Computed values

half-Heusler lithium zinc phosphide, biaxial ε<sub>∥</sub> = -1%, (001) plane by DFT (PBE) → computed lowest direct band-gap energy E<sub>dir</sub> 1.589 eV
ordered Hf<sub>0.5</sub>Zr<sub>0.5</sub>GeO<sub>4</sub> [I-4, no. 82], biaxial ε<sub>∥</sub> = -4.5%, (001) plane by LAK → computed lowest direct band-gap energy E<sub>dir</sub> 5.390 eV
CuGaAsCl [I2<sub>1</sub>2<sub>1</sub>2<sub>1</sub>, no. 24] by hybrid DFT (HSE06) (remark: doubtful: the step to a band edge, which was taken from another method's bands, may not hold here) → computed lowest direct band-gap energy E<sub>dir</sub> 1.373 eV
ordered Mg<sub>0.5</sub>Zn<sub>0.5</sub>O [R3m, no. 160] by GW (G0W0@PBE) → computed lowest direct band-gap energy E<sub>dir</sub> 3.267 eV; vs expt.: Mg0.5Zn0.5O (alloy, P63mc): band gap = 4.5 eV (film)
BaSnS3 [P63/mmc] by HSE06+D3(BJ) → computed lowest direct band-gap energy E<sub>dir</sub> 1.415 eV
Cs2TeI6 [Fm-3m] by PBE+SOC → computed lowest direct band-gap energy E<sub>dir</sub> 1.232 eV
quartz (silicon(IV) oxide) [P3<sub>2</sub>21, no. 154], biaxial ε<sub>∥</sub> = +2.4%, (0001) plane by DFT (PBE) → computed lowest direct band-gap energy E<sub>dir</sub> 5.981 eV; vs expt.: unstrained SiO2 (P42/mnm): optical gap = 8.75 eV (single crystal, 290 K, optical absorption threshold)
C (carbon) [Fd-3m, no. 227] by DFT (LDA) → computed lowest direct band-gap energy E<sub>dir</sub> 5.612 eV; vs expt.: smallest direct gap = 7.35 eV (diamond)
cubic ZrO2 [Fm-3m], at 6 GPa by HSE06@PBE → computed lowest direct band-gap energy E<sub>dir</sub> 5.688 eV; vs expt.: ZrO2 (monoclinic, P21/c) at ambient pressure: smallest direct gap = 5.3 eV (electron energy loss spectroscopy)
Mg2CdZnSe4 [R-3m] by DFT (PBEsol) → computed lowest direct band-gap energy E<sub>dir</sub> 0.673 eV
Pb<sub>2</sub>F<sub>2</sub>ClBr [P4mm, no. 99], under uniaxial strain of +3% in the [100] direction by optB86b-vdW → computed lowest direct band-gap energy E<sub>dir</sub> 2.942 eV
TiSiC<sub>2</sub> [R3m, no. 160] by TPSS → computed lowest direct band-gap energy E<sub>dir</sub> 1.376 eV
alpha-aluminium trifluoride, same cell size and shape as GaF<sub>3</sub> by HSE06@PBE → computed lowest direct band-gap energy E<sub>dir</sub> 9.860 eV; vs expt.: unstrained AlF3 (R-3c): band gap = 11.0 eV (approximate value)
layered LiCoO2 [R-3m] by r2SCANh → computed lowest direct band-gap energy E<sub>dir</sub> 3.442 eV
cubic potassium metatantalate, biaxial ε<sub>∥</sub> = +0.8%, (001) plane by revPBE → computed lowest direct band-gap energy E<sub>dir</sub> 2.818 eV; vs expt.: unstrained KTaO3 (Pm-3m): smallest direct gap = 4.35 eV (single crystal, spectroscopic ellipsometry)
ordered Ta<sub>1.5</sub>Nb<sub>1.5</sub>Br<sub>8</sub> [Cm, no. 8], biaxial ε<sub>∥</sub> = +0.5%, (001) plane by PBE+D3(BJ) (remark: doubtful: the gap is so narrow that the bands may be crossed or inverted) → computed lowest direct band-gap energy E<sub>dir</sub> 0.063 eV